Formula, Space group, System, Functional, Remark, Result, measured
KFeSSe, Cc, +3.6% biaxial strain in the (001) plane, PBEsol, not the ground state, calculated band gap 0.00 eV, -
Pb5Ge2Si5, "Pmm2, #25", in the unit cell of Sn5Ge2Si5, PBEsol, -, mean distance to the nearest neighbour 2.510 Å; mean distance from the Pb site to its 4 nearest neighbours 2.661 Å, -
BiSbSeTe2, -, "sheet, +1% biaxial strain in its plane", HSEsol, -, calculated smallest direct gap 1.356 eV, -
PbSi4CGe4, "Imm2, #44", "biaxial ε_∥ = +3%, (001) plane", LAK, -, density of states within about 0.2 eV of the Fermi level 0.115 states/eV per atom, -
O3-NaCrO2, -, -, PBE, -, density 4.217 g/cm³; mean distance to the nearest neighbour 2.119 Å; lattice constant a 3.022 Å; lattice constant c 15.98 Å; mean distance from the Cr site to its 6 nearest neighbours 2.031 Å, "a = 2.96, c = 15.94 Å (O3)"
PbS2O5, "P2_1/c, #14", -, PBE, -, volume 15.3 Å³ per atom, -
zinc-blende AlP, F-43m, -, PBEsol, -, volume 20.5 Å³ per atom, -
Mg2LaSbO6, R-3, -, PBEsol, -, lowest optical phonon at the zone centre (negative if imaginary) 95.50 cm⁻¹; mean electronic relative permittivity 3.835; long-wavelength refractive index (mean over directions) 1.958; birefringence (extraordinary less ordinary index) 0.002, -
Cs2SnGeBr3Cl3, "Pmmm, #47", -, PBEsol, -, lattice constant a 5.493 Å; lattice constant b 5.653 Å; lattice constant c 10.70 Å; density 4.015 g/cm³; mean distance to the nearest neighbour 2.926 Å, -
WRuO4, "P-42_1m, #113", "biaxial ε_∥ = +3%, (001) plane", PBEsol, doubtful, energy relative to the unstrained cell 26.14 meV/atom, -
Ru2CoAgAl4, "R-3m, #166", -, SevenNet-0 (machine-learned potential), -, bulk modulus 165 GPa, -
MgTiCrO5, "P-1, #2", -, PBE+U, -, formation energy -2.82 eV per atom, -
ZnSiN2, "R3m, #160", "biaxial ε_∥ = -2.4%, (0001) plane", LDA, -, lowest optical phonon at the zone centre (negative if imaginary) 164.0 cm⁻¹, -
KFe2Se2, I4/mmm, at 1.5 GPa, PBE, doubtful, volume 19.1 Å³ per atom, -
AuYH4, "Cmmm, #65", -, r2SCAN+rVV10, -, density of states within about 0.2 eV of the Fermi level 0.073 states/eV per atom, -
KNaTiF6, F-43m, -, PBE, without LO-TO splitting, highest zone-center phonon frequency 589 cm⁻¹, -
SnSiO4, "P-3m1, #164", -, MACE-MPA-0 (machine-learned potential), -, elastic constant C44 3.58 GPa, -
Cu2ClI, R-3m, -, PBE, doubtful, density of states within about 0.2 eV of the Fermi level 0.078 states/eV per atom, -
Sr2ZrSnO6, "P4/mbm, #127", -, TPSS, doubtful: it includes the strain energy of another functional's geometry, formation energy -2.84 eV per atom, -
AgCuAl, "P3m1, #156", -, r2SCAN, -, density of states within about 0.2 eV of the Fermi level 0.281 states/eV per atom; mean Fermi velocity 9.786 10⁵ m/s, -
AuTe2Cl, "Cmcm, #63", uniaxially strained by +1% along [100], r2SCAN+D3(BJ), doubtful, density of states within about 0.2 eV of the Fermi level 0.077 states/eV per atom, -
B2 CoSi, -, -, PBE, doubtful: the cell is unstable against strain in DFT, bulk modulus 205 GPa, CoSi (P213): bulk modulus 207 GPa
HfZr2TiSi4, "Pmm2, #25", at a pressure of 6 GPa, SCAN, -, calculated band gap 0.00 eV, -
MgMnSeTe, "Pmm2, #25", -, LDA, -, formation energy -0.53 eV per atom, -
YScAlN3, P3m1, -, MACE-MPA-0 (machine-learned potential), -, bulk modulus 190 GPa, -
Mn2IrCu, Pmmm, +1.2% uniaxial strain along [100], PBE, -, volume 13.2 Å³ per atom, -
MoSeTe, P-6m2, +2% biaxial strain in the (0001) plane, rev-vdW-DF2, -, calculated band gap 0.31 eV, -
PbRuO3, "Pm-3m, #221", at a pressure of 2.5 GPa, PBE, -, net magnetic moment 0.34 μB per atom, -
zinc-blende GaSb, F-43m, on the lattice of AlSb, LDA, -, shear modulus (Hill average) 33.15 GPa; Young's modulus (Hill average) 81.45 GPa; elastic constant C11 81.85 GPa; elastic constant C12 34.11 GPa; elastic constant C44 41.31 GPa; Poisson's ratio (Hill average) 0.229, "unstrained GaSb (F-43m): shear modulus 34 GPa (polycrystal, 298 K), Young's modulus 85 GPa (polycrystal, 298 K), Poisson's ratio 0.248 (isotropic average of measured elastic constants); unstrained GaSb (cubic, F-43m): C11 88.5 GPa (298 K), C12 40.3 GPa; unstrained GaSb (zincblende, F-43m): C44 43.25 GPa (single crystal, 298 K)"
GeSSe, -, atomically thin sheet, r2SCAN, doubtful, ionization potential 6.03 eV, -
Cs2O, R-3m, "-3% biaxial strain in the (0001) plane, other dimensions held", PBE, without LO-TO splitting, highest zone-center phonon frequency 292 cm⁻¹, -
Na3LiAl4O8, C2, -, MACE-MPA-0 (machine-learned potential), -, formation energy -2.74 eV per atom, -